## Hf2GeSiTe2 (space group P-4m2)
r²SCAN+rVV10 results
calculated band gap Eg: 0.00 eV

## TbNi2P2 (space group I4/mmm)
a learned potential, quasi-harmonic to first order, on a structure that the potential relaxed and DFT didn't results
thermal expansion coefficient along the c axis at 300 K from a machine-learned potential: 9.6 ppm/°C

## K3PdC2 (space group P-31m)
r2SCAN meta-GGA results
calculated density: 2.25 g/cm³
E_hull (compound itself excluded from the hull): 40 meV/atom
atomization energy per atom: 3.66 eV per atom
density of states at the Fermi energy: 0.08 per eV per atom

## cubic Sr2MgMoO6
r2SCAN meta-GGA results
average volume per atom: 12.3 Å³/atom
experimental value: Sr2MgMoO6 (P-1): volume 12.27 Å³/atom (diffraction)

## ReB3 (space group P-6m2)
r2SCAN meta-GGA results
net magnetic moment μ: 0.00 μB per atom

## Ca2ScAsO6 (space group C2/m)
HSE06 hybrid DFT results
calculated minimum direct band gap: 5.12 eV

## LaSi2 (space group P6/mmm)
isotropic Eliashberg theory in PBEsol results
isotropic Eliashberg Tc: 10.2 K
experimental value: LaSi2 (I41/amd): superconducting temperature 2.3 K (from the heat capacity)

## LuYCBr2 (space group P3m1), temperature: 300, bands: hse06, carriers: electrons, doping: 19
perturbation theory (r²SCAN) results
ion-clamped dielectric constant passed to AMSET: 6.7